Simulation summary

Task: estimate the DD-PBE0 result for LuHBrI in P6₃mc.
Answer: calculated bandgap energy 4.60 eV

Task: estimate the PBEsol+DMFT result for AlNiFeTa in F-43m (constrained to the TaFeIrAl lattice).
Answer: calculated bandgap energy 0.00 eV

Q: What does HSE give for VNb₃Si₂C₂ in P3m1 (constrained to the Nb₃VGa₂C₂ lattice)?
A: The calculated bandgap energy is 0.00 eV.

Task: estimate the DD-r2SCANH result for SnSiO₃ in R-3.
Answer: calculated bandgap energy 3.54 eV

Q: What does GW (G0W0 from HSE06) give for MgZn3Se4 in P-4m2?
A: The calculated bandgap energy is 3.24 eV.

Q: What does HSE give for ordered Sc₀.₅In₀.₅N in Pmmn (P = 4 GPa)?
A: The calculated bandgap energy is 2.97 eV.

Q: What does LDA give for In₃Pd₂ in P-3m1 (under uniaxial strain of -2.4% in the [0001] direction)?
A: The calculated bandgap energy is 0.00 eV.

Q: What does HSE give for Ga4PAs2Sb in P-42m?
A: The calculated bandgap energy is 0.92 eV.

Q: What does HSE give for KH₂SI in Pmma?
A: The calculated bandgap energy is 4.88 eV.

In experiments on CaSe (NaCl type, Fm-3m), the band gap is 3.85 eV (single crystal, 2 K, indirect, X conduction band to Γ valence band).
Q: What does AM05 give for CaSe in R3m?
A: The calculated bandgap energy is 2.28 eV.

Q: What does LDA give for AlGa₂AsSb₂ in I-4m2 ([110] axis strained by -3%, remaining dimensions unchanged)?
A: The calculated bandgap energy is 0.00 eV.

Task: estimate the SG4 result for TaNbCo3Cu in R3m (+3% biaxial strain in the (0001) plane).
Answer: calculated bandgap energy 0.00 eV

Task: estimate the revTPSS result for BeBa₂N₂ in I4/mmm (under uniaxial strain of -0.75% in the [100] direction).
Answer: calculated bandgap energy 0.76 eV

Q: What does PBEsol+DMFT give for TiAu2 in I4/mmm (+0.8% uniaxial strain along [100])?
A: The calculated bandgap energy is 0.00 eV.

Q: What does PBEsol+DMFT give for Ru₃W₅ in Cmmm?
A: The calculated bandgap energy is 0.00 eV.

Task: estimate the MS2 result for LaPd2Si in R-3m.
Answer: calculated bandgap energy 0.00 eV

Task: estimate the vdW-DF3-opt1 result for CdAsP in I2₁2₁2₁.
Answer: calculated bandgap energy 0.44 eV

Task: estimate the N12-SX result for Ag2GaBO4 in I-4 (+0.75% biaxial strain in the (001) plane).
Answer: calculated bandgap energy 1.97 eV

Q: What does AM05 give for Cs₃SO₄H in P-43m?
A: The calculated bandgap energy is 2.80 eV.

Q: What does DD-RSH-CAM give for TaAg₃SSe₃ in R3m (ε_biax = -2.25% in the (0001) plane, all other strains zero)?
A: The calculated bandgap energy is 3.15 eV.

Q: What does r2SCAN+rVV10 give for fergusonite TaLuO₄ in C2/c?
A: The calculated bandgap energy is 4.59 eV.

Task: estimate the HSE result for ordered SiZr₀.₅Ti₀.₅O₄ in Imm2.
Answer: calculated bandgap energy 3.69 eV

Q: What does r2SCANh give for TiNaKRbOF₅ in Imm2?
A: The calculated bandgap energy is 5.57 eV.

Task: estimate the HSE result for In5GaS8 in I-4 (at 4 GPa).
Answer: calculated bandgap energy 0.00 eV

Q: What does GGA-PBEsol give for Ga₂NP in P3m1 (under biaxial strain of +2.4% in the (10-10) plane)?
A: The calculated bandgap energy is 0.00 eV.

Q: What does N12 give for K₂CsCl₃ in P-3m1?
A: The calculated bandgap energy is 5.17 eV.

Q: What does PBEsol+DMFT give for RuW₃ in Pm-3m?
A: The calculated bandgap energy is 0.00 eV.

Task: estimate the r²SCAN result for Pb3Ge4 in R-3m.
Answer: calculated bandgap energy 0.00 eV

Task: estimate the HISS result for Na₂GeBr₄ in Cmmm.
Answer: calculated bandgap energy 3.90 eV

When unstrained KZn2BO3Cl2 (R32) is measured, the optical gap is 6.39 eV (UV absorption).
Q: What does PBE0 give for KZn2BO3Cl2 in R32 (+1.5% biaxial strain in the (0001) plane)?
A: The calculated bandgap energy is 6.30 eV.

Task: estimate the LDA result for TlAgSe in Pnma (constrained to the AgTlTe lattice) (remark: doubtful: a control may not isolate what it is meant to, or may not be quite as described).
Answer: calculated bandgap energy 0.00 eV

Task: estimate the HISS result for dolomite MgCaC₂O₆.
Answer: calculated bandgap energy 8.35 eV